DFT results

crystal & space group & theory & remark & result & experiment \\
\hline
α-CsCl & Pm-3m & PBE & - & volumetric mass density 3.774 g/cm^3; average nearest-neighbor distance 3.637 angstrom; a-axis lattice constant 4.200 angstrom; mean distance between the chlorine site and the 8 closest atoms 3.637 angstrom & density 3.99 g/cm³ (CsCl structure, 295 K), a = 4.12 Å \\
BaSiN2 & P3m1 & PBE+D3(BJ) & - & volumetric mass density 5.123 g/cm^3; average nearest-neighbor distance 1.926 angstrom; a-axis lattice constant 3.302 angstrom; c 6.639 angstrom; mean distance between the barium site and the 3 closest atoms 2.399 angstrom & - \\
cubic HfGe & F-43m, No. 216 & PBE & doubtful & volumetric mass density 7.314 g/cm^3 & - \\
trigonal Ge11Sn & P3m1, No. 156 & PBE & - & volumetric mass density 5.106 g/cm^3; average nearest-neighbor distance 2.515 angstrom; a-axis lattice constant 4.112 angstrom; c 20.38 angstrom; mean distance between the tin site and the 4 closest atoms 2.619 angstrom & - \\
cubic LiPb2ReO6 & Fm-3m, No. 225 & PBEsol & - & volumetric mass density 9.554 g/cm^3; average nearest-neighbor distance 2.076 angstrom; a-axis lattice constant 7.879 angstrom; mean distance between the lead site and the 12 closest atoms 2.787 angstrom & - \\
Mg4SSeTe2 & Amm2 & PBEsol & - & volumetric mass density 3.374 g/cm^3; average nearest-neighbor distance 2.580 angstrom; a-axis lattice constant 8.652 angstrom; b lattice parameter 8.663 angstrom; c 12.17 angstrom & - \\
rock-salt LaN & Fm-3m & PBEsol & - & volumetric mass density 7.028 g/cm^3; average nearest-neighbor distance 2.624 angstrom; a-axis lattice constant 5.248 angstrom; mean distance between the nitrogen site and the 6 closest atoms 2.624 angstrom & density 6.73 g/cm³, a = 5.27 Å (diffraction) \\
HfI4 & P2/c & PBE+D3(BJ) & - & volumetric mass density 5.723 g/cm^3; average nearest-neighbor distance 2.768 angstrom; a-axis lattice constant 7.166 angstrom; b lattice parameter 8.356 angstrom; c 7.006 angstrom; ∠(a, c) of the conventional cell 108.3 ° & HfI4 (C2/c): density 5.5 g/cm³ \\